Calculated properties

compound, symmetry, system, measured, theory, remark, result
InAg3O2, Cmme, -, -, r²SCAN, -, average volume per atom 18.5 Å³ per atom
Al₂NP, R3m, -, -, vdW-DF-cx, -, bulk modulus K 108 GPa
NiPdGe₂, Pmn2₁, -, -, MACE-MPA-0 (machine-learned potential), without LO-TO splitting, ω_max(Γ) 240 1/cm
NiCo₃Si₄, R3, -2% biaxial strain in the (0001) plane, -, GFN1-xTB (tight binding), -, energy difference ΔE with respect to the unstrained lattice 6.865 meV/atom; mean biaxial stress (tension positive) -4.813 GPa
ordered Ge₀.₇₅Sn₀.₂₅, P3̄m1, -0.8% biaxial strain in the (0001) plane, -, GFN1-xTB (tight binding), -, energy difference ΔE with respect to the unstrained lattice 1.083 meV/atom; mean biaxial stress (tension positive) -0.794 GPa
GeS₂, P4₂/nmc, -, -, PBE+D3(BJ), -, total-energy difference E − E_I4̄2d 21.20 meV/atom
dyscrasite (Ag₃Sb), Pmm2, -, -, PBEsol, -, electronic DOS in a window of about ±0.2 eV centered on the Fermi energy 0.275 states/eV per atom; mean Fermi speed 9.301 10⁵ m/s
cinnabar (HgS), P3₂21, -, -, LDA (VWN), -, direction-averaged hole mass m_h (harmonic mean) 0.853 m_e
NiCo₂Fe₃, P3̄m1, +1.5% biaxial strain in the (0001) plane, -, PET-OMat-S (machine-learned potential), -, energy difference ΔE with respect to the unstrained lattice 5.770 meV/atom; mean biaxial stress (tension positive) 5.286 GPa
ordered Sn₀.₅Si₀.₅O₂, I4̄m2, -, -, rigid-ion Morse (force field), without LO-TO splitting, ω_max(Γ) 874 1/cm
L10 CuNi, P4/mmm, -, -, PBE, doubtful, electronic DOS in a window of about ±0.2 eV centered on the Fermi energy 1.209 states/eV per atom
LuZrPtAu3, Cm, at 16 GPa, -, PBE, -, average volume per atom 17.5 Å³ per atom
Ir₇PtGe₇Si, Cm, -, -, MACE-MPA-0 (machine-learned potential), -, average volume per atom 15.8 Å³ per atom
Ni₂Pd, C2/c, +0.8% biaxial strain in the (010) plane, -, PBEsol, -, distance from Ni to its farthest first-shell neighbor 2.625 Å; ε_⊥ (normal to the (010) plane) -0.666 %
Si₂N₂O, Cmc2₁, -1% biaxial strain in the (010) plane, unstrained Si2N2O (Cmc21): volume = 11.82 Å³/atom (diffraction), r²SCAN, -, average volume per atom 11.7 Å³ per atom
ReTiSe₄, P6̄m2, -, -, rev-vdW-DF2, -, formation energy from the elements -0.58 eV atom⁻¹